intermetallic SrLaAgCu (space group F$\bar{4}$3m) / PBEsol / volume: 25 Å³ per atom
scandium nickel carbide ScNiC$_{2}$ (space group P4/nmm) / r2SCAN+rVV10 / volume: 10 Å³ per atom
As$_{2}$BaO$_{11}$Ta$_{2}$ (space group R$\bar{3}$m) / LDA / volume: 15 Å³ per atom
Y4CSeS2 (space group P2/m) / MS-PBEl / volume: 21 Å³ per atom
Fr2MoOI5 (space group I4mm) / PBEsol+U (remark: not the ground state) / volume: 41 Å³ per atom
ceria (cerium dioxide), +0.5% isotropic strain within the (111) plane / r2SCAN / volume: 13 Å³ per atom [experiment: unstrained CeO2 (Fm-3m): volume 13.18 Å³/atom (298 K, diffraction)]
orthorhombic SrPbO3 (space group Pnma) / r2SCAN / volume: 15 Å³ per atom [experiment: volume 14.54 Å³/atom (diffraction)]
CdCu$_{2}$PbSTe$_{3}$ (space group Cm) / BEEF-vdW / volume: 30 Å³ per atom
barium platinum silicide Ba$_{2}$PtSi (space group R3m) / r2SCAN / volume: 37 Å³ per atom
S$_{4}$Te$_{2}$Zr$_{3}$ (space group P3m1) / HSE06+D3(BJ) / volume: 24 Å³ per atom
AlGa$_{3}$P$_{3}$Sb (space group R3m) / HISS / volume: 22 Å³ per atom
P$_{6}$Pb$_{2}$SiZn$_{3}$ (space group C2) / r2SCAN / volume: 22 Å³ per atom
barium antimonide BaSb (space group P$\bar{6}$m2) / PET-OMAD-S (machine-learned potential) / volume: 41 Å³ per atom
Al$_{2}$Ga$_{5}$P$_{3}$Sb$_{4}$ (space group R3m), +1.5% isotropic strain within the (0001) plane / HSE12s+SOC / volume: 26 Å³ per atom
ZrNi2Si2 (space group I4/mmm) / GAM / volume: 13 Å³ per atom [experiment: volume 13.61 Å³/atom (diffraction)]
ClCsHRb (space group R3m), -0.8% isotropic strain within the (0001) plane / PET-OMat-S (machine-learned potential) / volume: 36 Å³ per atom